[PET-OMat-S (machine-learned potential)] PtNiCuRu (Pmmm): volume = 13.1 Å³ per atom
[PET-MAD-S 1.6 (machine-learned potential)] ordered TiGa₀.₂Al₀.₈ (P4/mmm, #123): lowest optical phonon at the zone centre (negative if imaginary) = 77.28 cm⁻¹
[HSE12s] W₂B (I4/mcm, #140): calculated band gap = 0.00 eV [observed: band gap = 0 eV (a metal, no gap)]
[DFT (LDA)] NiAs-type AlAs, (0001) in-plane biaxial strain of +1.2% (remark: without LO-TO splitting): highest zone-center phonon frequency = 406 cm⁻¹ [observed: unstrained AlAs (zinc blende, F-43m): highest zone-centre phonon = 363 cm⁻¹ (Raman)]
[SevenNet-0 (machine-learned potential)] CaZn₂GeSi (I4̄m2, #119): formation energy = -0.25 eV per atom
[hybrid DFT (HSE06)] CaAgI₅Br (P1, #1): elastic Debye temperature = 102.0 K
[SCAN+rVV10] Al₂Ga₂N₃As (P3m1, #156) (remark: doubtful: the cell isn't fully relaxed): density of states within about 0.2 eV of the Fermi level = 0.108 states/eV per atom
[PET-OMat-S (machine-learned potential)] orthorhombic CsPbBr₃, uniaxial strain ∥ [001]: +1.6%: energy relative to the unstrained cell = 0.360 meV/atom, uniaxial stress, positive in tension = 0.176 GPa
[BEEF-vdW] Zr₂TiSSe₅ (Cm, #8), under 1 GPa: volume = 24.5 Å³ per atom
[DFT (PBEsol)] BaMn₂Sn₂ (I4/mmm, #139): formation energy = -0.14 eV per atom
[DFT (PBEsol)] ordered SnS₀.₆Te₀.₄ (C2/m, #12): lowest optical phonon at the zone centre (negative if imaginary) = -30.76 cm⁻¹
[DFT (r2SCAN)] Y₂Sc₂O (P4/mmm, #123): density of states within about 0.2 eV of the Fermi level = 1.034 states/eV per atom, Drude plasma energy (mean over directions) = 3.329 eV, Drude plasma energy (in the basal plane) = 3.141 eV, Drude plasma energy (along c) = 3.676 eV, resistivity times mean free path, ρλ (mean over directions) = 13.93 10⁻¹⁶ Ω m², resistivity times mean free path, ρλ (in the basal plane) = 15.65 10⁻¹⁶ Ω m²
[HSE06+D3(BJ)] alpha-Bi₂Se₃, uniaxial strain ∥ [112̄0]: -1.2%: lowest optical phonon at the zone centre (negative if imaginary) = 44.29 cm⁻¹
[HSEsol] SrZn2AlGe (Fmm2): calculated band gap = 0.00 eV
[PBEsol+D3(BJ)] KRb₂TeF (P4/mmm, #123): volume = 29.4 Å³ per atom
[PET-OMAD-S+D3(BJ) (machine-learned potential)] In₂GeS (I4̄2d, #122): bulk modulus = 53 GPa